First-principles data

[the RPA on formation and cohesion (on r2SCAN's orbitals)] YInSe3 (R3m): formation energy E_f at the RPA level = -1.39 eV/atom, cohesive energy in the random-phase approximation = 4.16 eV/atom
[the RPA on formation and cohesion (on r2SCAN's orbitals)] Sc3Te2S2 (C2/m): formation energy E_f at the RPA level = -1.75 eV/atom, cohesive energy in the random-phase approximation = 4.85 eV/atom
[the RPA on formation and cohesion (on r2SCAN's orbitals)] CsCl-type FeCo (remark: from ferromagnetic hcp Co): formation energy E_f at the RPA level = -0.12 eV/atom
[the RPA on formation and cohesion (on r2SCAN's orbitals)] LuBiO2 (lutetium bismuth oxide) (R-3m): formation energy E_f at the RPA level = -2.50 eV/atom, cohesive energy in the random-phase approximation = 5.38 eV/atom
[the RPA on formation and cohesion (on r2SCAN's orbitals)] ZrNb2C2 (R-3m) (remark: from hcp Zr): formation energy E_f at the RPA level = -0.76 eV/atom
[the RPA on formation and cohesion (on r2SCAN's orbitals)] Nb2C (niobium carbide) (Pnma): formation energy E_f at the RPA level = -0.60 eV/atom, cohesive energy in the random-phase approximation = 7.61 eV/atom [measured: Nb2C (hexagonal): formation enthalpy -186.2 kJ/mol, or -0.6433 eV/atom (298 K); Nb2C (hexagonal, P63/mmc): cohesive energy 8.1 eV per atom (atomization energy from thermochemical data at 298 K)]
[the RPA on formation and cohesion (on r2SCAN's orbitals)] ZrTiN (Pmmn) (remark: from hcp Zr and hcp Ti): formation energy E_f at the RPA level = -1.23 eV/atom
[the RPA on formation and cohesion (on r2SCAN's orbitals)] Sc8ZrN6 (scandium zirconium nitride) (R-3) (remark: from hcp Zr): formation energy E_f at the RPA level = -1.63 eV/atom
[the RPA on formation and cohesion (on r2SCAN's orbitals)] Al4Si (aluminum silicide) (I4/m): formation energy E_f at the RPA level = 0.12 eV/atom, cohesive energy in the random-phase approximation = 3.35 eV/atom
[the RPA on formation and cohesion (on r2SCAN's orbitals)] La5Sb4S (I4/m): formation energy E_f at the RPA level = -1.56 eV/atom
[the RPA on formation and cohesion (on r2SCAN's orbitals)] TaGe (tantalum germanide) (P2_13): formation energy E_f at the RPA level = -0.35 eV/atom, cohesive energy in the random-phase approximation = 6.32 eV/atom
[the RPA on formation and cohesion (on r2SCAN's orbitals)] L12 ScAl3 (Pm-3m): formation energy E_f at the RPA level = -0.47 eV/atom, cohesive energy in the random-phase approximation = 3.87 eV/atom [measured: formation enthalpy -174 kJ/mol (L12 ordered cubic, 300 K)]
[the RPA on formation and cohesion (on r2SCAN's orbitals)] Pt5SnSi (platinum tin silicide) (P4/mmm) (remark: from white Sn): formation energy E_f at the RPA level = -0.58 eV/atom
[the RPA on formation and cohesion (on r2SCAN's orbitals)] RbPrB12 (rubidium praseodymium boride) (Fm-3m): formation energy E_f at the RPA level = -0.28 eV/atom
[the RPA on formation and cohesion (on r2SCAN's orbitals)] Ni6AlTe2 (nickel aluminum telluride) (I4mm): formation energy E_f at the RPA level = -0.26 eV/atom, cohesive energy in the random-phase approximation = 3.95 eV/atom
[the RPA on formation and cohesion (on r2SCAN's orbitals)] intermetallic TiCo4Be3 (P4/mmm) (remark: from hcp Ti and ferromagnetic hcp Co): formation energy E_f at the RPA level = -0.30 eV/atom